According to PET-OMAD-S+D3(BJ) (machine-learned potential), wurtzite gallium antimonide (+1% biaxial strain in the (0001) plane) (remark: without LO-TO splitting) has a top optical phonon of 220 cm-1. In experiments on unstrained GaSb (zinc blende, F-43m), the highest zone-centre phonon is 225.6 cm⁻¹ (Raman scattering).

At the GW (G0W0@PBE) level, ordered Hf0.75Ti0.25O2 [P-4m2, #115] shows a calculated smallest direct gap of 3.934 eV.

At the rVV10 level, PtS2Se2Sn [P3m1, #156] shows a lattice constant a of 3.778 Å, a lattice constant c of 11.05 Å, a density of 6.517 g/cm³ and a mean distance to the nearest neighbour of 2.592 Å.

According to SevenNet-l3i5 (machine-learned potential), CoNi3Pt2Si6 [P4mm, #99] has an energy of formation of -0.5 eV/atom.

At the GGA-PBE level, CCrTe [Pmn21, #31] (+2% biaxial strain in the (010) plane) shows a volume of 16 Å³/atom.

At the HSE06@PBE level, YTaO4 (yttrium tantalate) [P-4m2, #115] (at 6 GPa) shows a calculated smallest direct gap of 4.816 eV. As measured, YTaO4 (C2/c) at ambient pressure has an optical gap of 5.0 eV (single crystal, absorption edge from Tauc plots of polarized transmittance).

According to GGA-PBE, Hf2O8SiSn [Cmm2, #35] has an energy of formation of -2.7 eV/atom.

At the LDA level, CdZnO2 [Pmc21] (+1.5% uniaxial strain along [100]) shows a calculated band gap of 0.0 eV.

According to GGA-PBEsol, O9Pb3Ti2Zr [P4mm, #99] has a hole mass (harmonic mean over directions) of 0.498 m_e.

According to GGA-PBE, CdHgPb3Se5 [Imm2, #44] has a density of 6.069 g/cm³, a mean distance to the nearest neighbour of 2.825 Å, a lattice constant a of 4.630 Å, a lattice constant b of 4.633 Å, a lattice constant c of 33.92 Å and a mean distance from the Pb site to its 4 nearest neighbours of 2.973 Å.

According to GGA-PBEsol, costibite cobalt antimony sulfide has a longest distance from S to its first shell of neighbours of 2.549 Å.

At the GGA-PBE level, FeNiSi2 [P21, #4] (-3% biaxial strain in the (001) plane) shows a longest distance from Fe to its first shell of neighbours of 2.848 Å and a strain normal to the (001) plane of 2.783 %.